Calculated properties

dicobalt carbide in Pnnm, uniaxial strain ε = -0.75% along [100] by r2SCAN meta-GGA => lattice parameter along the a axis 4.290 Å, cell parameter along the b axis 4.341 Å, c lattice constant 2.865 Å, crystallographic density D<sub>x</sub> 8.082 g/cc, mean distance to the closest neighbouring atom 1.882 Å, minimum distance from Co to its nearest neighbors 1.882 Å [measured: Co2C (Pnnm): a = 4.465 Å (powder, on the paper's own axes); unstrained Co2C (Pnnm): density = 7.76 g/cm³]
dicopper telluride in Cmcm, (010)-plane biaxial strain: -2% by r2SCAN+D3(BJ) => lattice parameter along the a axis 3.991 Å, cell parameter along the b axis 14.51 Å, c lattice constant 3.882 Å, crystallographic density D<sub>x</sub> 7.524 g/cc, mean distance to the closest neighbouring atom 2.502 Å, minimum distance from Te to its nearest neighbors 2.542 Å [measured: unstrained Cu2Te (hexagonal, P6/mmm): density = 7.34 g/cm³]
K<sub>2</sub>TaNbO<sub>6</sub> in Cm by r2SCAN meta-GGA => lattice parameter along the a axis 5.675 Å, cell parameter along the b axis 5.665 Å, c lattice constant 7.995 Å, crystallographic density D<sub>x</sub> 5.789 g/cc, mean distance to the closest neighbouring atom 2.090 Å, β angle of the conventional unit cell 90.08 °
NpOSe in P4/nmm by DFT (PBEsol) => lattice parameter along the a axis 3.812 Å, c lattice constant 6.876 Å, crystallographic density D<sub>x</sub> 11.04 g/cc, mean distance to the closest neighbouring atom 2.519 Å, minimum distance from Se to its nearest neighbors 2.994 Å, first-shell Se bond distance (max.) 3.218 Å [measured: a = 3.873, c = 6.924 Å (100 K, diffraction)]
In2Al4N3As3 in P3m1 by r2SCAN meta-GGA => lattice parameter along the a axis 3.667 Å, c lattice constant 18.31 Å, crystallographic density D<sub>x</sub> 4.705 g/cc, mean distance to the closest neighbouring atom 2.137 Å, minimum distance from In to its nearest neighbors 2.176 Å, first-shell In bond distance (max.) 2.207 Å
Ta<sub>7</sub>NbAu<sub>4</sub> in I4mm by r2SCAN meta-GGA => lattice parameter along the a axis 4.754 Å, c lattice constant 18.78 Å, crystallographic density D<sub>x</sub> 16.80 g/cc, mean distance to the closest neighbouring atom 2.825 Å
La<sub>5</sub>CoPb<sub>3</sub> in P6<sub>3</sub>/mcm by DFT (PBE) => lattice parameter along the a axis 9.661 Å, c lattice constant 7.153 Å
Rb<sub>5</sub>AgO<sub>2</sub>Te in P4/mmm by HSE06 hybrid DFT => lattice parameter along the a axis 5.672 Å, c lattice constant 9.674 Å, crystallographic density D<sub>x</sub> 3.707 g/cc, mean distance to the closest neighbouring atom 2.674 Å